Simulation summary

Calculations on tetragonal GaYN2 [P-4m2, tetragonal] with PBEsol (remark: without LO-TO splitting) yield a highest Γ-point phonon frequency of 601 cm^-1.
Calculations on hexagonal Li3P [P6_3/mmc, hexagonal] (+1% biaxial strain parallel to (11-20)) with PBE+D3 yield a V/N of 14.4 Å³ per atom. Experiment gives unstrained Li3P (P63/mmc) a volume of 14.63 Å³/atom (167 K, diffraction).